| Compound | Space group | Case | Functional | Remark | Result | experimental value |
|---|---|---|---|---|---|---|
| monoclinic Se | C2, monoclinic | - | MACE-MPA-0+D3(BJ) (machine-learned potential) | - | volume per atom 28.7 A^3/atom | Se (P21/c): volume 28.47 Å³/atom (173 K, diffraction) |
| monoclinic CdZn5Se5Te | Cm, monoclinic | Cu(Zn) defect (site 3 of 5), 6.67% Cu-doped | PBEsol | - | calculated widest band gap in the vicinity of the Fermi level 0.818 eV; calculated gap between the highest occupied and lowest unoccupied levels 0.000 eV | - |
| rock-salt BaS | Fm-3m, cubic | neutral O(i) defect, 32-site supercell, μ_S at the S-rich limit | MS2 | doubtful: it includes the strain energy of another functional's geometry | formation energy E_f -1.25 eV | - |
| ThNi2P2 | P4/nmm | - | r2SCAN | - | near-Fermi-level density of states (DOS, window half-width ≈ 0.2 eV) 0.418 states/eV per atom | - |
| rhombohedral PdNi | R-3m, rhombohedral | - | PBEsol | - | volume per atom 12.8 A^3/atom | - |
| orthorhombic WS3 | Imma, orthorhombic | neutral Li(i) defect, 32-site supercell | PBEsol | - | near-Fermi-level density of states (DOS, window half-width ≈ 0.4 eV) 0.492 states/eV per atom | - |
| AlN | - | (10-10)-oriented film, approx. thickness 8 Å, In instead of the outermost Al | HSE06@PBE | - | EA 4.03 eV | - |
| HfSSe | - | neutral V(Se) defect in a sheet, 36-atom supercell, elemental reference states | SevenNet-l3i5+D3(BJ) (machine-learned potential) | - | formation energy E_f 2.22 eV | - |
| (11-20) hexagonal KCaCO3F surface | P-6m2, hexagonal | film thickness 12.9 Å | r²SCAN+D3(BJ)-ATM | - | calculated E_g (direct) 4.704 eV | - |
| (11-20) trigonal Sn2GePb surface | P3m1, trigonal | film thickness 4.6 Å | LDA | - | EA 4.51 eV | - |
| monoclinic Ge2Bi2SeSTe3 | Cm, monoclinic | - | SevenNet-0 (machine-learned potential) | - | volume per atom 31.2 A^3/atom | - |
| Ta3CN2 | P-6m2 | neutral H interstitial, 24-atom cell | PBE | - | near-Fermi-level density of states (DOS, window half-width ≈ 0.4 eV) 0.331 states/eV per atom | - |